Q: What does WC give for InLiO (space group P4/mmm)?
A: The mean Fermi velocity is 7.168 10⁵ m/s.

Q: What does TPSS give for Co2FeSi (space group Fm-3m)?
A: The mean Fermi velocity is 3.621 10⁵ m/s and the largest spin moment on one atom is 2.842 μB.
When it is measured, the ordered moment is 2.6 μB (L2_1 full Heusler, for Fe, 300 K, XMCD at L2).

Q: What does revTPSS give for AgNS₂ (space group Imm2)?
A: The mean Fermi velocity is 4.679 10⁵ m/s.

Task: estimate the PBEsol result for MoAg (space group Cmmm) (+1% uniaxial strain along [001]) (remark: doubtful).
Answer: mean Fermi velocity 4.989 10⁵ m/s

Task: estimate the PBEsol result for SiSn (space group Pm-3m).
Answer: mean Fermi velocity 13.64 10⁵ m/s and energy relative to the P-3m1 structure 162.6 meV/atom

Task: estimate the PBEsol result for MgAu3 (space group Pm-3m) (remark: doubtful).
Answer: mean Fermi velocity 10.42 10⁵ m/s

Task: estimate the AM05 result for rock-salt nickel monohydride.
Answer: mean Fermi velocity 4.302 10⁵ m/s, shear modulus (Hill average) 78.63 GPa, Young's modulus (Hill average) 210.7 GPa, elastic constant C11 321.2 GPa, elastic constant C12 168.5 GPa and elastic constant C44 80.19 GPa

Q: What does AM05 give for Bi3Ge (space group Cm) (on the lattice of Bi3Sb) (remark: doubtful)?
A: The mean Fermi velocity is 6.733 10⁵ m/s.

Task: estimate the PBEsol result for TaSi (space group P6₃/mmc) (P = 3 GPa) (remark: doubtful).
Answer: mean Fermi velocity 3.924 10⁵ m/s

Q: What does WC give for Cu₃In (space group P-3m1) (P = 4 GPa)?
A: The mean Fermi velocity is 8.890 10⁵ m/s.

Q: What does PBEsol give for NiAs-type CrAs (space group P63/mmc) (remark: doubtful)?
A: The mean Fermi velocity is 3.642 10⁵ m/s.

Q: What does vdW-DF-cx give for elemental ruthenium (Ru) (space group P6₃/mmc)?
A: The mean Fermi velocity is 5.161 10⁵ m/s.

Q: What does revTPSS give for YPb₂ (space group P6/mmm)?
A: The mean Fermi velocity is 6.126 10⁵ m/s.

Task: estimate the PBEsol result for CaGe2 (space group Cmmm) (remark: doubtful).
Answer: mean Fermi velocity 7.440 10⁵ m/s

Task: estimate the LAK result for PdPtPI (space group P3m1) (with the lattice vectors of PdPtAsI) (remark: doubtful).
Answer: mean Fermi velocity 3.313 10⁵ m/s

Task: estimate the LDA result for TiNbN₂ (space group P4/mmm) (remark: doubtful).
Answer: mean Fermi velocity 7.770 10⁵ m/s

Task: estimate the MS2 result for ordered Ta₀.₅Nb₀.₅P (space group Pmm2) (sheared by +5.4% between the [001] and [010] axes) (remark: doubtful).
Answer: mean Fermi velocity 3.413 10⁵ m/s

Q: What does PBEsol give for In₃La (space group Pm-3m) (remark: doubtful)?
A: The mean Fermi velocity is 5.487 10⁵ m/s.

Q: What does PBE give for rock-salt europous oxide (+1% axial strain along [111] at fixed cross-section)?
A: The mean Fermi velocity is 1.345 10⁵ m/s, the largest spin moment on one atom is 6.576 μB, the energy relative to the unstrained cell is 0.559 meV/atom and the uniaxial stress, positive in tension is 1.705 GPa.
When unstrained EuO (rock salt, Fm-3m) is measured, the ordered moment is 6.9 μB (for Eu).

Q: What does PBEsol give for CoAl₃ (space group Pm-3m) (uniaxial [111] strain of -1.2%) (remark: doubtful)?
A: The mean Fermi velocity is 5.512 10⁵ m/s.

Task: estimate the PBE result for ZnSnS₂ (space group P4mm).
Answer: mean Fermi velocity 4.197 10⁵ m/s

Task: estimate the PBE result for D022 vanadium trialuminide.
Answer: mean Fermi velocity 2.118 10⁵ m/s

Q: What does r²SCAN give for alpha′-Ag₃In?
A: The mean Fermi velocity is 12.67 10⁵ m/s.

Q: What does PBE give for β-Pd₃Mg (remark: doubtful)?
A: The mean Fermi velocity is 3.486 10⁵ m/s.

Q: What does WC give for NiSc (space group Pm-3m) ((001) plane strained biaxially by +3%, remaining dimensions unchanged)?
A: The mean Fermi velocity is 5.815 10⁵ m/s.

Q: What does r²SCAN give for Zr₂Cd (space group I4/mmm) (remark: doubtful)?
A: The mean Fermi velocity is 3.184 10⁵ m/s.

Task: estimate the AM05 result for LaGe₃ (space group Pm-3m) (remark: doubtful).
Answer: mean Fermi velocity 6.000 10⁵ m/s

Q: What does AM05 give for HfZrN2 (space group P-6m2) (remark: doubtful)?
A: The mean Fermi velocity is 5.754 10⁵ m/s.

Task: estimate the LDA result for CsCl-type iron monosilicide.
Answer: mean Fermi velocity 2.505 10⁵ m/s

Q: What does PW91 give for ZrHg₃ (space group Pm-3m) (remark: doubtful)?
A: The mean Fermi velocity is 3.664 10⁵ m/s.

Task: estimate the PBE result for elemental tin (Sn) (space group Pm-3m).
Answer: mean Fermi velocity 13.07 10⁵ m/s, shear modulus (Hill average) 12.90 GPa, Young's modulus (Hill average) 35.30 GPa, elastic constant C11 103.8 GPa, elastic constant C12 15.05 GPa and elastic constant C44 3.70 GPa
In the lab, Sn (tetragonal, I41/amd) shows a shear modulus of 18.4 GPa and a Young's modulus of 49.9 GPa.

Task: estimate the r²SCAN result for zirconium(III) nitride (ZrN) (space group P6₃/mmc) (+1% axial strain along [0001] at fixed cross-section) (remark: doubtful).
Answer: mean Fermi velocity 4.621 10⁵ m/s